Task: estimate the PBE+D3(BJ) result for CdI2-type MgBr2 in P-3m1 (-1% biaxial strain in the (0001) plane).
Answer: energy difference ΔE with respect to the unstrained lattice 1.359 meV/atom and mean in-plane stress σ_∥ (positive = tensile) -0.770 GPa

Task: estimate the HSE06 hybrid DFT result for TaReS3Se in P3m1.
Answer: largest local magnetic moment (spin contribution) 0.549 μ_B

Task: estimate the PBE+D3(BJ) result for VMo2WS8 in P3m1, #156 (-1.5% (0001) biaxial strain).
Answer: lattice parameter along the a axis 3.101 Å, lattice parameter c 24.03 Å, mass density 5.670 g/cm^3, mean nearest-neighbour (NN) spacing 2.376 Å, d_min(W–first shell) 2.396 Å and maximum distance from W to its first-shell neighbors 2.397 Å

Q: What does DFT (PBE) give for V6O13 in C2/m, #12 (-0.5% (001) biaxial strain)?
A: The magnetic moment per atom is 0.2 μ_B/atom.

Task: estimate the PET-OMat-S (machine-learned potential) result for AlFeLa2O6 in P4/mmm, #123.
Answer: bulk modulus 128 GPa

Q: What does DFT (PBEsol) give for D022 Al3V?
A: The mean Fermi velocity ⟨v_F⟩ is 2.133 10⁵ m/s.

Q: What does SCAN give for a 2D sheet of C (uniaxially strained in-plane by +4.8%, normal to a shortest lattice vector)?
A: The conduction band minimum below the vacuum level is 4.4 eV.

Task: estimate the HSE06@PBE result for ZrHfSiGeO8 in I-4m2, #119 (uniaxially strained by -1.5% along [110]).
Answer: calculated minimum vertical band gap 6.655 eV

Q: What does DFT (PBEsol) give for AlInB2Sb4 in Cm, #8 (biaxially strained by -3% in the (001) plane, cell otherwise fixed) (remark: doubtful)?
A: The energy difference ΔE with respect to the unstrained lattice is 23.41 meV/atom.

Task: estimate the DFT (PBEsol) result for Ni4Pt3Fe5 in Pm, #6.
Answer: magnetic moment per atom 1.4 μ_B/atom

Task: estimate the PBE+U result for 2H-AgCoO2 in P63/mmc (+1.5% biaxial strain in the (0001) plane).
Answer: V/N 11 Å^3/atom

Q: What does DFT-LDA give for Cd3Sc2SiO8 in Cm (on the lattice of Cd3Ga2SiO8)?
A: The directional harmonic mean hole mass ⟨1/m_h*⟩⁻¹ is 1.319 m₀.

In the lab, unstrained SnO2 (rutile, P42/mnm) shows an electron mass of 0.24 m_e.
Task: estimate the DFT (PBE) result for cassiterite (SnO2) (-0.8% (001) biaxial strain).
Answer: conduction-band effective mass 0.17 m₀

Task: estimate the DFT (PBEsol) result for KCsBrI in P4mm, #99 (+2% (100) biaxial strain).
Answer: energy difference ΔE with respect to the unstrained lattice 1.428 meV/atom and mean in-plane stress σ_∥ (positive = tensile) 0.259 GPa

Q: What does r2SCAN meta-GGA give for Cu5Ca in P6/mmm, #191 (+1% (11-20) biaxial strain)?
A: The DOS within ~0.2 eV of E_F is 0.398 states/eV per atom.

In experiments on Pd2Si (P-62m), the volume is 13.94 Å³/atom (diffraction).
Task: estimate the DFT-LDA result for Pd2Si in P63/mmc, #194.
Answer: V/N 14 Å^3/atom

Task: estimate the r2SCAN meta-GGA result for AlSc2YN4 in C2/m, #12.
Answer: calculated minimum vertical band gap 1.660 eV

Task: estimate the CHGNet 0.3.0+D3(BJ) (machine-learned potential) result for ordered GaP0.5As0.5 in Cm, #8 (uniaxially strained by +1.5% along [100]).
Answer: energy difference ΔE with respect to the unstrained lattice 0.507 meV/atom and uniaxial tensile stress (negative in compression) 0.537 GPa

Measurements on CdSe (P63mc) find a volume of 28.05 Å³/atom (diffraction).
Task: estimate the DFT-LDA result for wurtzite CdSe in P63mc.
Answer: V/N 27 Å^3/atom

Task: estimate the GFN1-xTB (tight binding) result for ordered Ga0.5Al0.5P in P-4m2, #115 (+0.5% (001) biaxial strain).
Answer: energy difference ΔE with respect to the unstrained lattice 0.357 meV/atom and mean in-plane stress σ_∥ (positive = tensile) 0.516 GPa

Q: What does DFT-LDA give for V2AlC MAX phase in P63/mmc (+1% uniaxial strain along [0001])?
A: The DOS within ~0.2 eV of E_F is 0.546 states/eV per atom, the energy difference ΔE with respect to the unstrained lattice is 1.074 meV/atom and the uniaxial tensile stress (negative in compression) is 2.910 GPa.

Task: estimate the DFT (PBE) result for PbAl2TiO6 in I-42m (at 10 GPa) (remark: doubtful).
Answer: directional harmonic mean hole mass ⟨1/m_h*⟩⁻¹ 0.778 m₀

Q: What does GFN1-xTB (tight binding) give for ordered Zr0.25Ti0.75O2 in Immm, #71 (biaxially strained by +2% in the (001) plane, cell otherwise fixed)?
A: The directional harmonic mean hole mass ⟨1/m_h*⟩⁻¹ is 0.883 m₀, the energy difference ΔE with respect to the unstrained lattice is 9.321 meV/atom and the mean in-plane stress σ_∥ (positive = tensile) is 7.248 GPa.

Q: What does DFT (PBEsol) give for HfAl2PbO6 in P4/mmm, #123 (at a pressure of 6 GPa)?
A: The lattice parameter along the a axis is 3.654 Å, the lattice parameter c is 7.368 Å, the mass density is 9.039 g/cm^3, the mean nearest-neighbour (NN) spacing is 1.966 Å, the d_min(Hf–first shell) is 2.412 Å and the maximum distance from Hf to its first-shell neighbors is 2.584 Å.